Calculated properties

[HISS] AgCu5 (Amm2), (010) surface, 5.3 Å film: work function = 4.25 eV
[rVV10] 2H ε-gallium(II) selenide: calculated widest gap near the Fermi level = 0.289 eV, calculated gap between filled and empty levels = 0.289 eV [experimental value: band gap = 2.01 eV (hexagonal layered, 300 K, photoluminescence)]
[GGA-PBEsol] CuPd₂Zr (No. 59): volume = 15.2 Å³ per atom
[GGA-PBEsol] Au₃In₄Mg₄PdZr₄ (No. 215): formation energy = -0.40 eV per atom
[r²SCAN] (100)-oriented CrNa₃O₄ surface (No. 121), 10.0 Å thick film: mean distance to the nearest neighbour = 1.912 Å, distance between the film's outermost nuclei = 9.009 Å, shortest distance between two atoms = 1.660 Å
[r2SCAN+rVV10] 1T-zirconium(IV) telluride (No. 164), Cu replacing Zr, substitution level 1/9 (remark: doubtful: it includes the strain energy of another functional's geometry): substitution energy = 4.34 eV
[HSE] InGa2AlSb4 (P-4m2), neutral Ga vacancy, 32-atom cell (remark: doubtful): net spin moment of the cell = 0.250 μB, largest spin moment on one atom = 0.023 μB
[r2SCAN+D3(BJ)-ATM] Zr2Sn3S5Se5 (P3m1), Cl substituting for S (site 3 of 5), 1 in 15 (remark: doubtful: the moment doesn't fit the electron count, so bands are partly filled on this k-mesh): net spin moment of the cell = 0.625 μB, largest spin moment on one atom = 0.116 μB
[r²SCAN] AlMoW₆ (No. 12): density of states within about 0.4 eV of the Fermi level = 0.521 states/eV per atom
[GGA-PBEsol] L12 FePd3 (Pm-3m): density of states within about 0.4 eV of the Fermi level = 1.016 states/eV per atom, spin polarisation near the Fermi level = -50.21 %, largest spin moment on one atom = 3.324 μB [experimental value: ordered moment = 2.86 μB (for Fe, ordered alloy, neutron diffraction)]
[rev-vdW-DF2] MnBr₂ (manganese dibromide) (No. 186), 2D form, 3-layer: largest spin moment on one atom = 4.405 μB, magnetocrystalline anisotropy (positive for an easy axis) = 0.016 meV/atom, magnetocrystalline anisotropy per area of the film (positive for an easy axis) = 0.183 mJ/m², orbital moment of the most magnetic element = 0.011 μB
[r²SCAN] Cd₂Hg₃Se₆Zn (No. 156), neutral Se antisite on the Hg site (site 3 of 3), 36-atom simulation cell: mean outward shift of the defect site's first shell of neighbours = 0.020 Å, largest shift of a host atom = 0.560 Å
[r2SCAN+D3(BJ)] BiO₃Y (No. 15): calculated widest gap near the Fermi level = 3.505 eV, calculated gap between filled and empty levels = 3.505 eV [experimental value: BiO3Y (defective fluorite-type cubic, Fm-3m): smallest direct gap = 3.6 eV (film, spectroscopic ellipsometry and optical transmission)]
[HSE] BIr₆Sc₂ (No. 225), Y replacing Sc, substitution level 1/8 (remark: doubtful): density of states within about 0.4 eV of the Fermi level = 0.309 states/eV per atom
[GGA-PBEsol] Ba3Bi2 (P-3m1): mean distance to the nearest neighbour = 3.544 Å, lattice constant a = 5.931 Å, mean distance from Ba to its 11 nearest neighbours = 3.935 Å
[GGA-PBEsol] Cd₅HgS₃Se₃ (No. 156), Al replacing Cd (site 1 of 5), substitution level 1/15 (remark: doubtful): substitution energy = -0.14 eV